Calculated properties

Mg2SSe in P-4m2 / GGA-PBE (remark: without LO-TO splitting) / ω_max(Γ): 320 cm^-1
In₂Sc₂YN₅ in P1 / GGA-PBEsol / electron effective mass: 0.47 m0
bismuth trisulfide in Pnma, +2% uniaxial strain along [010], other dimensions held / PBE+D3(BJ) / theoretical bandgap: 1.2 eV; vs lab value: unstrained Bi2S3 (orthorhombic, Pnma): band gap = 1.3 eV
NbZrCaKO₆ in F4̄3m / GGA-PBEsol (remark: without LO-TO splitting) / ω_max(Γ): 887 cm^-1